DFT results

HgCd15Be8O24 [P1]; r2SCANh; volume: 12.0 Å³ per atom
TaGe2 [P6222]; PBEsol; volume: 15.8 Å³ per atom [measured: volume = 15.79 Å³/atom (diffraction)]
Ag3AsSe3 [No. 161]; r2SCAN+rVV10; volume: 22.9 Å³ per atom [measured: volume = 23.06 Å³/atom (diffraction)]
Lu3Ge4 [No. 63]; r2SCAN; volume: 20.6 Å³ per atom
MnCo5Ga6 [No. 71]; r2SCAN; volume: 12.1 Å³ per atom
LiPd6Pt [No. 225]; r2SCAN; volume: 14.6 Å³ per atom
Ba2ScAsO6 [Fm-3m]; PBEsol; volume: 12.6 Å³ per atom
tetragonal pentatantalum trisilicide; r2SCAN; volume: 15.8 Å³ per atom [measured: volume = 15.44 Å³/atom (diffraction)]
scandium(III) telluride [No. 70]; r2SCAN+rVV10; volume: 29.7 Å³ per atom [measured: volume = 29.41 Å³/atom (298 K, diffraction)]
Al5As3S3 [No. 25]; HSE06; volume: 23.0 Å³ per atom
C14 TaMn2, spin-unpolarized; r2SCAN; volume: 12.8 Å³ per atom [measured: TaMn2 (P63/mmc): volume = 13.26 Å³/atom (diffraction)]
Hg11Cd12CoO24 [No. 12]; r2SCAN; volume: 16.3 Å³ per atom
inverse spinel magnesium gallate [No. 74]; HSE06; volume: 10.1 Å³ per atom
YGeO [P4/nmm]; r2SCAN; volume: 18.5 Å³ per atom
Tb10In3Sb3 [No. 189], spin-unpolarized; r2SCAN+rVV10; volume: 28.2 Å³ per atom
zirconium nitride [No. 194]; r2SCAN; volume: 12.1 Å³ per atom [measured: ZrN (Fm-3m): volume = 11.99 Å³/atom (diffraction)]